PBE run on Ge1 O8 Si1 Sn2 [C2/m] finished: lattice parameter along the a axis = 9.169 Å, unit-cell parameter b = 6.068 Å, unit-cell parameter c = 4.605 Å, mass per unit volume = 6.043 g/cm3, average nearest-neighbour interatomic distance = 1.879 Å, β (conventional cell) = 91.19 °
PBEsol run on Pt3 Se4 Te2, freestanding sheet finished: lattice parameter along the a axis = 3.845 Å, average nearest-neighbour interatomic distance = 2.565 Å, separation of the outermost nuclei along the surface normal = 12.56 Å, minimum distance from Te to its nearest neighbors = 2.609 Å, d_max from Te to its first coordination shell = 2.629 Å
PBE+U run on Cr1 F6 Li1 Pb1 [P-31c] finished: lattice parameter along the a axis = 5.300 Å, unit-cell parameter c = 10.62 Å
PBEsol run on Si4 Ti3 V1 [Pm], 5 GPa finished: lattice parameter along the a axis = 4.875 Å, unit-cell parameter b = 3.584 Å, unit-cell parameter c = 6.263 Å, mass per unit volume = 4.657 g/cm3, average nearest-neighbour interatomic distance = 2.427 Å, minimum distance from Ti to its nearest neighbors = 2.479 Å
PBEsol run on TaNbO4 [Cmmm], at 6 GPa finished: lattice parameter along the a axis = 6.924 Å, unit-cell parameter b = 6.933 Å, unit-cell parameter c = 2.855 Å, mass per unit volume = 8.185 g/cm3, average nearest-neighbour interatomic distance = 1.995 Å, minimum distance from O to its nearest neighbors = 1.983 Å
PBE run on Nb1 O6 Sr2 Zr1 [P4/mmm] finished: lattice parameter along the a axis = 4.117 Å, unit-cell parameter c = 8.241 Å, mass per unit volume = 5.414 g/cm3, average nearest-neighbour interatomic distance = 2.213 Å, minimum distance from Sr to its nearest neighbors = 2.895 Å, d_max from Sr to its first coordination shell = 2.929 Å
PBEsol run on Pt3PdSi4 [Pm], -1.2% biaxial strain in the (100) plane finished: lattice parameter along the a axis = 5.641 Å, unit-cell parameter b = 3.524 Å, unit-cell parameter c = 5.884 Å, mass per unit volume = 11.41 g/cm3, average nearest-neighbour interatomic distance = 2.425 Å, minimum distance from Pd to its nearest neighbors = 2.430 Å
PBEsol run on Co1 Cu3 [Pmmm], (001) biaxial strain, ε = +2% finished: lattice parameter along the a axis = 2.503 Å, unit-cell parameter b = 3.671 Å, unit-cell parameter c = 4.960 Å, mass per unit volume = 9.091 g/cm3, average nearest-neighbour interatomic distance = 2.464 Å, minimum distance from Cu to its nearest neighbors = 2.449 Å
PBE+D3(BJ) run on mercuric oxide [P3₂21], [1-100] axis strained uniaxially by +0.75% finished: lattice parameter along the a axis = 3.667 Å, unit-cell parameter c = 8.796 Å, mass per unit volume = 10.58 g/cm3, strain averaged over the two transverse directions = -0.208 % [expt.: unstrained HgO (trigonal, P3121): a = 3.577, c = 8.681 Å, density = 11.14 g/cm³]
r2SCAN run on TaNb2N3 [P-3m1], at 2.5 GPa finished: lattice parameter along the a axis = 3.115 Å, unit-cell parameter c = 7.601 Å, mass per unit volume = 10.62 g/cm3, average nearest-neighbour interatomic distance = 2.189 Å, minimum distance from Nb to its nearest neighbors = 2.208 Å, d_max from Nb to its first coordination shell = 2.222 Å
rev-vdW-DF2 run on rock-salt GeSe [Fm-3m] finished: lattice parameter along the a axis = 5.639 Å, mass per unit volume = 5.616 g/cm3, average nearest-neighbour interatomic distance = 2.819 Å, minimum nearest-neighbour distance for Ge = 2.819 Å [expt.: a = 5.73 Å (high-temperature cubic B1); GeSe (orthorhombic, Pnma): density = 5.52 g/cm³]
r2SCAN run on ordered Nb₀.₅Ta₀.₅W [P2/m], (001) biaxial strain, ε = -2.4% finished: lattice parameter along the a axis = 2.738 Å, unit-cell parameter b = 4.445 Å, unit-cell parameter c = 5.500 Å, mass per unit volume = 16.09 g/cm3, average nearest-neighbour interatomic distance = 2.738 Å, minimum distance from W to its nearest neighbors = 2.738 Å
r2SCAN run on Al1 Ga1 In2 Sb4 [P-4m2] finished: lattice parameter along the a axis = 4.492 Å, unit-cell parameter c = 12.72 Å, mass per unit volume = 5.261 g/cm3, average nearest-neighbour interatomic distance = 2.722 Å
PBE run on In1 N1 O4 [P3₂21], [11-20] axis strained uniaxially by -1% finished: lattice parameter along the a axis = 4.432 Å, unit-cell parameter c = 11.06 Å, mass per unit volume = 5.139 g/cm3, average nearest-neighbour interatomic distance = 1.520 Å, minimum distance from N to its nearest neighbors = 1.376 Å, d_max from N to its first coordination shell = 1.397 Å
PBE run on delafossite copper indium oxide [R-3m], [0001] axis strained uniaxially by -3% finished: lattice parameter along the a axis = 3.403 Å, unit-cell parameter c = 16.99 Å, mass per unit volume = 6.147 g/cm3, average nearest-neighbour interatomic distance = 1.919 Å, minimum distance from Cu to its nearest neighbors = 1.823 Å, d_max from Cu to its first coordination shell = 1.823 Å [expt.: unstrained CuInO2 (3-layer polytype, R-3m): a = 3.29, c = 17.39 Å (powder)]
r2SCAN run on Ge1 Pd2 Pt2 Si3 [Pm], 5 GPa finished: lattice parameter along the a axis = 5.577 Å, unit-cell parameter b = 3.545 Å, unit-cell parameter c = 6.025 Å, mass per unit volume = 10.59 g/cm3, average nearest-neighbour interatomic distance = 2.427 Å, minimum distance from Pt to its nearest neighbors = 2.411 Å